First-principles data

Q: What does r2SCAN meta-GGA give for Hf1 O9 Pb2 Sr3 (Cmmm)?
A: The me* is 0.22 m₀.

Q: What does DFT (PBEsol) give for Br10 Co1 Y6 (P-1) (-2% uniaxial strain along [100]) (remark: doubtful: the cells may differ in a second way, such as a distortion that only some of them made, so their differences needn't come from the stated change)?
A: The mean transverse normal strain is 0.201 %.

Task: estimate the DFT-LDA result for Ca1 O6 Sr1 Zr2 (P4/mmm).
Answer: calculated direct band gap 3.509 eV

Task: estimate the LAK result for Mo1 O6 W1 (P4mm) (+0.75% biaxial strain in the (001) plane).
Answer: E_strain 1.904 meV atom⁻¹ and mean in-plane stress σ∥ (positive = tensile) 2.876 GPa

Q: What does r2SCAN meta-GGA give for Cu2 O5 Sr2 V1 (Immm)?
A: The maximum atom-resolved spin moment is 1.470 μB.

Task: estimate the DFT (PBE) result for C3 Ge1 Si3 Sn1 (Pmm2) (-1.5% uniaxial strain along [100]).
Answer: density of states within about 0.2 eV of the Fermi energy 0.160 states/eV per atom and uniaxial stress σ (positive in tension) -3.871 GPa

Q: What does DFT (PBEsol) give for Si3 Sn1 (P-4m2) (+3.6% shear strain between [100] and [001])?
A: The avg. NN distance rNN is 2.421 Å, the minimum distance from Si to its nearest neighbors is 2.375 Å and the largest Si–ligand distance in the first coordination shell is 2.575 Å.

Task: estimate the HSE06@PBE result for PbHfO3 (I4/m).
Answer: calculated VBM–CBM gap 3.39 eV
In the lab, PbHfO3 (perovskite, Pbam) shows a band gap of 3.4 eV (optical measurement).

Q: What does DFT (PBEsol) give for Ag3 C1 Sc1 (Pm-3m)?
A: The atomic volume is 16.0 A^3/atom.

Task: estimate the HSE06 hybrid DFT result for Br1 N1 Pt2 (P-4m2).
Answer: calculated VBM–CBM gap 0.00 eV

Q: What does DFT (PBE) give for Al1 Ga1 In2 O6 (P-6m2) (-0.75% biaxial strain in the (0001) plane) (remark: doubtful)?
A: The direction-averaged hole mass mh (harmonic mean) is 2.019 m₀.

Q: What does DFT (PBEsol) give for alpha-Mn3O4 (remark: not the ground state)?
A: The magnetic moment is 1.84 Bohr magnetons per atom.
As measured, it has a saturation moment per atom of 0.264 μB (body-centred tetragonal).